Calculated properties

We ran HSE06 on Sc2MnFeAu8 (I4/mmm, no. 139) and found that its density of electronic states g(E) within roughly 0.4 eV on either side of the Fermi level is 0.299 states/eV per atom, its spin polarization near EF is 0.33 %, its maximum spin magnetic moment on a single atom is 4.541 μ_B and its ScMnAu4–ScFeAu4 mixing energy (P4/mmm endmembers as reference) is -12.78 meV atom⁻¹.
When BeCu2Br2Cl2 (Fmm2) is calculated with GGA-PBEsol, the average high-frequency dielectric constant is 4.201 and the long-wavelength refractive index n∞ averaged over polarisation directions is 2.050.
When Ta2WTiC2 (Pm) is calculated with LAK, the computed bandgap is 0.00 eV.
We ran r²SCAN on ScIrSn (F-43m, no. 216) and found that its volume per atom is 21.3 Å3/atom.
When Sc3Pd2Ag (P4/mmm, no. 123) is calculated with HSE06, the lowest zone-centre optic mode frequency (negative when imaginary) is 73.00 cm-1.
When WHfMo2S8 (P-6m2) is calculated with rVV10, the lowest zone-centre optic mode frequency (negative when imaginary) is 14.57 cm-1.
We ran GGA-PBEsol on Cd3Zn2S5 (R3m) and found that its lowest zone-centre optic mode frequency (negative when imaginary) is 31.17 cm-1, its orientation-averaged phonon thermal conductivity at 300 K is 6.987 W/mK, its κL perpendicular to c at 300 K is 7.647 W/mK and its lattice thermal conductivity (κxx + κyy + κzz)/3 at 300 K with one isotope per element is 7.200 W/mK.
When In2Ga2S3Se (Cm, no. 8) is calculated with rVV10 (remark: without LO-TO splitting), the highest-frequency Γ mode without LO–TO splitting is 311 cm-1.
When ZrPt2Ge3 (Pm, no. 6) is calculated with HSE03, the volume per atom is 19.1 Å3/atom.
When HfAu4 (I4/m) is calculated with GGA-PBEsol (remark: without LO-TO splitting), the highest-frequency Γ mode without LO–TO splitting is 142 cm-1.
We ran optB88-vdW on ScTaAg8 (P4/m, no. 83) and found that its volume per atom is 17.7 Å3/atom.
We ran LDA on Ba4Ge3O10 (I4/mmm) (+1.5% uniaxial strain along [110]) and found that its computed lowest direct bandgap is 0.726 eV.
When epsilon-Ag3Sn (Pmmn) is calculated with rev-vdW-DF2 (remark: doubtful: it includes the strain energy of another functional's geometry), the formation enthalpy is -0.02 eV/atom. In the lab, Ag3Sn (Pmmn) shows a formation enthalpy of -18.76 kJ/mol, or -0.04862 eV/atom (298.15 K, solid-state EMF at 327-427 K).
We ran HSEsol+SOC on CdHg3O4 (Pm, no. 6) ((010) biaxial strain, ε = +1%) and found that its computed lowest direct bandgap is 2.003 eV.
We ran LDA on YOI (R-3m, no. 166) and found that its formation enthalpy is -3.33 eV/atom.
We ran r²SCAN on Si5C3Ge2 (I-4m2, no. 119) ((001) biaxial strain, ε = +1.6%) and found that its lowest zone-centre optic mode frequency (negative when imaginary) is 89.29 cm-1.
When Sn2Se3 (R-3m, no. 166) is calculated with LDA (remark: without LO-TO splitting), the highest-frequency Γ mode without LO–TO splitting is 207 cm-1.
We ran AM05 on SrCa2PbTe4 (P2/m, no. 10) and found that its formation enthalpy is -1.31 eV/atom.
When Au4Sn3 (I4/mmm, no. 139) is calculated with r²SCAN+SOC, the density of electronic states g(E) within roughly 0.2 eV on either side of the Fermi level is 0.326 states/eV per atom.
When InGaAlBAs4 (I-4, no. 82) is calculated with GGA-PBEsol, the orientationally averaged effective hole mass (harmonic average) is 0.136 mₑ, the Hill-averaged shear modulus GH is 45.08 GPa, the Hill-averaged Young's modulus is 113.4 GPa, the elastic stiffness c11 is 122.3 GPa and the elastic stiffness c12 is 56.19 GPa.
When PtAgCuAl (P4_2/mmc, no. 131) is calculated with SevenNet-0 (machine-learned potential), the elastic stiffness c44 is 46.85 GPa, the Voigt-Reuss-Hill Poisson ratio ν_VRH is 0.401, the longitudinal wave velocity of the polycrystalline aggregate is 4.140 km s⁻¹, the aggregate shear-wave velocity VS is 1.685 km s⁻¹ and the Debye characteristic temperature from elastic data is 232.6 K.
We ran HSE06 on SrHfN2 (P4/nmm, no. 129) (fixed SrTiN2 cell) and found that its computed lowest direct bandgap is 2.283 eV.
We ran PBEsol on HSE06 bands+SOC on TeSe2 (C2, no. 5) and found that its orientation-averaged electron mobility at 300 K is 604.0 cm² V⁻¹ s⁻¹ and its hole mobility at 300 K averaged over x, y and z is 122.8 cm² V⁻¹ s⁻¹.
When Mg2CdZnO4 (P-4m2, no. 115) is calculated with GW (G0W0 from r²SCAN), the computed bandgap is 3.24 eV.